DFT results

[DFT-PBEsol] wurtzite zinc(II) sulfide (space group P6₃mc, no. 186), uniaxial strain ε = +2.25% along [11̄00]: volume = 19.4 Å³ per atom; vs expt.: unstrained ZnS (P63mc): volume 19.81 Å³/atom (diffraction)